Simulation summary

## monoclinic BiSc3S6 (space group P21/m, #11)
r2SCAN+rVV10, without spin-orbit coupling, over all directions results
average electron effective mass: 1.16 mₑ

## GdCl3 (space group P63/m)
HSE06 hybrid DFT results
calculated smallest valence-to-conduction band separation at the same k-point: 5.30 eV

## trigonal ordered In0.5Al0.5N (10-11) surface (space group P3m1, #156)
r2SCAN meta-GGA results
remark: may be polar
γ_surf: 1.94 J m⁻²

## tetragonal ordered Hg0.25Cd0.75Te (space group P-4m2, #115)
DFT (PBEsol) results
bulk modulus K: 42 GPa

## orthorhombic Pb7SiO16 (space group Immm, #71)
r2SCAN meta-GGA results
ΔHf: -1.13 eV/atom

## tetragonal Bi2NiO6 (space group P42/mnm, #136)
r2SCANh results
remark: the magnetic order is undecided
magnetic moment per atom: 0.00 μ_B/atom

## cubic Cd32SnTe31 (space group P-43m, #215)
r2SCAN+rVV10 results
site magnetic moment (max.): 0.33 Bohr magnetons
volume magnetization μ0M: 0.01 T

## NbPd2Pt (space group I4/mmm), (116) surface
r2SCAN meta-GGA results
γ_surf: 2.13 J m⁻²

## zircon-type ZrSiO4
r2SCAN0 results
volume: 10.8 Å3/atom
observed: volume = 10.95 Å³/atom (diffraction)

## triclinic Hf15SiO32 (space group P1, #1)
r2SCAN meta-GGA results
bulk modulus K: 196 GPa

## monoclinic KBi(CO3)2 (space group C2/c, #15)
HSE06 hybrid DFT results
magnetic moment per atom: 0.00 μ_B/atom

## orthorhombic Ca3Sn2O7 (space group Cmc21, #36)
a hybrid's calculation of manganese's light (HSE06 ΔSCF on r2SCAN+U's structure, scaled to measurement) results
emission energy Eem of Mn²⁺: 2.111 eV

## Ti2InN MAX phase, hydrogen interstitial
r2SCAN meta-GGA results
interstitial hydrogen binding energy: -0.32 eV
volume change on inserting one H atom: 2.4 Å³
change in total cell magnetisation on addition of one hydrogen atom: 0.00 Bohr magnetons

## orthorhombic Mg7Cd24BeTe32 (space group Fmm2, #42)
HSEsol results
ρ: 5.42 g/cm3
energy above the convex hull of competing phases: 7 meV atom⁻¹

## Sm2Pd5Cu5 (space group Pmmm), (010) surface
r2SCAN meta-GGA results
γ_surf: 1.54 J m⁻²

## orthorhombic Sr2SiO4 (space group Pnma, #62)
HSE06 hybrid DFT results
calculated smallest valence-to-conduction band separation at the same k-point: 5.30 eV
bandgap calculated with spin–orbit coupling (SOC): 5.21 eV
ρ: 3.95 g/cm3
energy above the convex hull of competing phases: 25 meV atom⁻¹
observed: density = 4.506 g/cm³ (orthorhombic)

## tetragonal Ti5Si2Sb (0 0 1) surface (space group I4/mcm, #140)
DFT (PBEsol) results
γ_surf: 1.77 J m⁻²

## Hf2NbPb (space group P42/mmc), (001) surface, sites: 2
RPA, on RPBE's structures results
RPA adsorption energy of CO: -2.83 eV

## monoclinic Pt2GeBi3 (space group Pm, #6)
r2SCAN meta-GGA results
bulk modulus K: 95 GPa

## millerite (NiS) (space group R3m)
r2SCAN meta-GGA results
site magnetic moment (max.): 0.64 Bohr magnetons
volume magnetization μ0M: 0.00 T
absolute value of the spin polarization at EF: 0.00 %
magnetic energy difference ΔE = E_other − EFM (lowest-energy other order): -7 meV per magnetic atom
observed: NiS (NiAs type, P63/mmc): ordered moment = 1.66 μB (for Ni, 4.2 K, neutron diffraction)

## cubic Bi12NiO20 (1 1 0) surface (space group I23, #197)
RPBE results
remark: relaxed again to a volume 10% larger than its try's
hydrogen adsorption energy calculated with the RPBE functional: -1.66 eV
ΔE_ads(CH3) at the RPBE level: -0.06 eV
H adsorption energy minus CH3 adsorption energy (RPBE): -1.60 eV

## hexagonal Mg3(BO3)(OH)3 (space group P63/m, #176)
r2SCAN meta-GGA results
volume: 8.5 Å3/atom
observed: volume = 8.27 Å³/atom (diffraction)

## rhombohedral Ba6SrHf(BO3)6 (space group R-3, #148)
HSE06 hybrid DFT results
calculated VBM–CBM gap: 6.19 eV

## monoclinic Zn2WO4 (space group C2/c, #15), lithium incorporated on the zinc sublattice
the study of a defect (r2SCAN, along one configuration coordinate) results
HR factor of the defect: 32.3
acceptor emission bandwidth at RT: 0.45 eV